Comparing methods with experiment: Grüneisen parameter at 300 K

### rock-salt CoO
| source | value | notes |
|---|---|---|
| measured | 2.156 | rock salt, single crystal, 295 K, ultrasonic pulse |
| measured | 2.195 | rock salt, single crystal, 300 K, resonance |
| a learned potential, quasi-harmonic to first order, on a structure that the potential relaxed and DFT didn't | 1.55 | calculated |

### sphalerite (ZnS)
| source | value | notes |
|---|---|---|
| measured | -0.14 | zincblende, low-temperature limit, from thermal expansion |
| DFT (PBE) | 0.864 | calculated |
| DFT-LDA | 0.75 | calculated |
| r2SCAN meta-GGA | 0.87 | calculated |

### Be2SiO4 (R-3)
| source | value | notes |
|---|---|---|
| measured | 1.02 | phenacite, high-temperature limit, thermal expansion |
| first-order quasi-harmonic phonons in HSE06 (with r2SCAN's k-mesh correction) | 0.65 | calculated |
| r2SCAN, quasi-harmonic to first order | 0.67 | calculated |

### α-Fe2O3 (R-3c)
| source | value | notes |
|---|---|---|
| measured | 1.99 | hematite, 298 K |
| measured | 1.981 | α-Al2O3 type (trigonal), polycrystal, 298 K, resonance |
| r2SCAN, quasi-harmonic to first order | 1.53 | calculated |

### fcc Ir
| source | value | notes |
|---|---|---|
| measured | 1.97 | - |
| measured | 2.4 | close-packed |
| measured | 2.39 | - |
| DFT-LDA | 2.442 | calculated |
| DFT (PBEsol) | 2.465 | calculated |
| DFT (PBE) | 2.524 | calculated |

### V (Im-3m)
| source | value | notes |
|---|---|---|
| measured | 1.36 | bcc |
| measured | 1.3 | 295 K, from tabulated expansion |
| DFT (PBE) | 1.595 | calculated |
| r2SCAN meta-GGA | 1.562 | calculated |
| DFT-LDA | 1.512 | calculated |

### cubic Mg2Si
| source | value | notes |
|---|---|---|
| measured | 1.32 | high-temperature value, thermal expansion |
| measured | 1.17 | polycrystal, 295 K, macroscopic value from thermal expansion and calorimetry |
| DFT (PBE) | 1.368 | calculated |
| DFT (PBEsol) | 1.346 | calculated |
| DFT-LDA | 1.341 | calculated |

### Mg2SiO4 (Pnma)
| source | value | notes |
|---|---|---|
| measured | 1.16 | thermodynamic gamma |
| measured | 1.2 | α (olivine), 350 to 700 K, mean over range, from heat capacity, expansion, volume and bulk modulus |
| measured | 1.25 | forsterite, 300 K |
| a learned potential, quasi-harmonic to first order, on a structure that the potential relaxed and DFT didn't | 1.267 | calculated |

### α-NbO2
| source | value | notes |
|---|---|---|
| measured | 1.239 | tetragonal, 298 K, Hill average from single-crystal constants, ultrasonic pulse |
| measured | 1.226 | tetragonal, 296 K, thermodynamic, from measured expansion, bulk modulus and heat capacity |
| r2SCAN meta-GGA | 0.55 | calculated |
| r2SCAN, quasi-harmonic to first order | 0.59 | calculated |

### Ba2YCu3O7 (Pmmm)
| source | value | notes |
|---|---|---|
| measured | 1.67 | from expansion, compressibility, specific heat, density |
| measured | 3.1 | average value |
| measured | 3 | 300 K, oxygen content 7-y |
| r2SCAN, quasi-harmonic to first order | 1.84 | calculated |

### B1 NaF
| source | value | notes |
|---|---|---|
| measured | 1.5 | NaCl structure, high-temperature limit |
| DFT (PBE) | 1.579 | calculated |
| DFT-LDA | 1.527 | calculated |
| DFT (PBEsol) | 1.571 | calculated |

### La3Te4 (I-43d)
| source | value | notes |
|---|---|---|
| measured | 1.76 | 295 K, experimental thermodynamic value from Delaire et al. 2009 |
| a learned potential, quasi-harmonic to first order, on a structure that the potential relaxed and DFT didn't | 2.06 | calculated |